Simulation summary

rock-salt RbBr in Fm-3m, neutral Br vacancy, 32-atom cell / r2SCANh / calculated maximum gap around the Fermi energy: 4.117 eV / calculated energy gap between occupied and unoccupied states: 0.808 eV / largest single-site spin moment (m_max): 0.009 μ_B; vs measured: undoped RbBr (Fm-3m): optical gap = 6.6 eV (lowest absorption peak)
β-Si3N4 in P63/m, (0001) surface, 5.8 Å film / PBE+D3(BJ) / calculated band gap: 2.34 eV; vs measured: bulk Si3N4 (amorphous): band gap = 5.0 eV (approximate value)
tetragonal InHF2 in P4/mmm, O substitutional on F, 25% O substitution / HSE06 (remark: doubtful) / calculated maximum gap around the Fermi energy: 1.954 eV
monoclinic ordered Ga0.75Al0.25Sb in Cm, neutral missing Sb atom (site 1 of 6), 32-atom cell, μi = μi(pure element) / AM05 (remark: doubtful: it includes the strain energy of another functional's geometry) / energy of formation: 2.69 eV
triclinic ordered AlAs0.5Sb0.5 in P1, Se substitutional on As (site 3 of 3), substitution level 1/6 / PBE / ΔE_sub: 0.31 eV
hexagonal ordered WS1.5Se0.5 in P-6m2, neutral missing W atom (site 2 of 3), 36-atom cell, μi = μi(pure element) / MACE-MPA-0+D3(BJ) (machine-learned potential) / energy of formation: 3.72 eV
orthorhombic vanadium titanium germanide VTiGe2 in Immm / PBE / volume per atom: 15.4 Å³ per atom
monoclinic Li2Ga2TaVS8 in C2/m / PBEsol / crystallographic density Dx: 4.080 g/cm³ / mean nearest-neighbour (NN) spacing: 2.374 Å / lattice parameter a: 12.55 Å / unit-cell edge length b: 7.163 Å / c-axis lattice parameter: 6.912 Å / conventional unit cell angle β: 122.8 degrees
cubic ordered In0.5Ga0.5 (110) surface in Pm-3m, thickness t = 7.5 Å / LDA (VWN) / near-Fermi-level density of states (DOS, window half-width ≈ 0.2 eV): 0.469 states/eV per atom
orthorhombic potassium trisulfide (K2S3) in Cmc21, (100) face, thickness t = 14.3 Å / PBEsol / calculated direct gap Eg,dir: 1.342 eV
cotunnite (lead chloride) in Pnma, (010) face, thickness t = 4.5 Å / HSE06@PBE / ionization energy: 7.93 eV
orthorhombic MgZnSiO4 in Imma, neutral missing O atom (next to 1 Mg, 2 Si and 1 Zn), 28-atom cell, μi = μi(pure element) / MACE-MPA-0+D3(BJ) (machine-learned potential) / energy of formation: 6.67 eV
tetragonal lithium vanadium oxide LiVO2 in P4/mmm, Mg substitutional on Li, substitution level 1/8 / PBEsol / lattice parameter a: 2.892 Å / c-axis lattice parameter: 3.935 Å / mean dopant-site bond length (CN = 6): 2.020 Å / relative change in volume per atom: 2.306 %
marcasite-type ruthenium diantimonide (100) surface, thickness t = 15.0 Å / PW91 (remark: doubtful: it includes the strain energy of another functional's geometry) / surface energy: 1.58 J/m^2
triclinic molybdenum chromium tungsten boride Mo2CrWB16 in P-1 / PW91 (remark: doubtful: it includes the strain energy of another functional's geometry) / mixing energy relative to MoCrB8 and MoWB8 in the C2/m structure: 5.343 meV/atom
trigonal ordered Sc0.5Al0.5N (11-20) surface in P3m1, thickness t = 6.7 Å / PBE / calculated direct gap Eg,dir: 2.398 eV
trigonal hafnium tin sulfide HfSnS4 in P-3m1, Bi substitutional on Hf, substitution level 1/4 / LDA / calculated maximum gap around the Fermi energy: 0.818 eV / calculated energy gap between occupied and unoccupied states: 0.000 eV
GeSiO4 in Cmmm, Bi substituting for Ge, 1 in 4 / PBEsol / lattice parameter a: 6.165 Å / unit-cell edge length b: 6.330 Å / c-axis lattice parameter: 2.868 Å / mean dopant-site bond length (CN = 6): 2.121 Å / relative change in volume per atom: 8.149 %
monoclinic ordered Ge0.25Si0.75O2 in C2, Sb substitutional on Si (site 1 of 2), substitution level 1/12 / r2SCAN+D3(BJ) (remark: doubtful: it includes the strain energy of another functional's geometry) / ΔE_sub: 6.89 eV
cubic ordered Sn0.125Si0.875 in P-43m / r2SCAN / calculated band gap: 0.41 eV
MgGa2GeN4 in I-4, Zn substituting for Ga (site 2 of 2), 1 in 10 / vdW-DF-cx (remark: doubtful: it includes the strain energy of another functional's geometry) / ΔE_sub: 2.27 eV
orthorhombic titanium orthosilicate (TiSiO4) in Cmmm, (010) face, thickness t = 15.6 Å / PBE / ionization energy: 7.46 eV
triclinic In2Ga2As3Sb in P1, neutral missing As atom (site 3 of 3), 32-atom cell, μi = μi(pure element) / PET-OMat-S (machine-learned potential) / energy of formation: 1.98 eV
orthorhombic ordered Hf0.5Zr0.5O2 (010) surface in Pmmn, thickness t = 7.2 Å / PBEsol / mean nearest-neighbour (NN) spacing: 2.006 Å / film thickness t from the outermost nuclear positions: 5.667 Å / minimum interatomic distance: 1.981 Å
orthorhombic ordered Sn0.5Si0.5 in Pmma, Ga substitutional on Si, 25% Ga substitution / PBE / calculated energy gap between occupied and unoccupied states: 0.000 eV
InGaO3 in R-3, (0001) surface, 14.0 Å film / PBE+D3 (remark: doubtful: it includes the strain energy of another functional's geometry) / surface energy: 1.44 J/m^2
Y2Hf2O7 in C2/m, (010) surface, 9.4 Å film / PBEsol / surface energy: 1.28 J/m^2
NbSi2, (0001) film, about 9 Å thick / r2SCAN / workfunction: 3.98 eV
monoclinic magnesium cyanamide (MgCN2) in C2/m / mBJ (remark: doubtful) / electron effective mass m*: 1.02 mₑ
CoPd in Fd-3m, (001) surface, 5.6 Å film / PBE / workfunction: 4.77 eV
cubic copper (Cu) in Fm-3m, (110) face, thickness t = 7.5 Å / PET-OMAD-S (machine-learned potential) / surface energy: 1.96 J/m^2; vs measured: Cu (Fm-3m): mean surface energy = 1.725 J/m² (crystal-vapour)
rhombohedral AlBN2 in R3m / HSE06@PBE / calculated band gap: 4.49 eV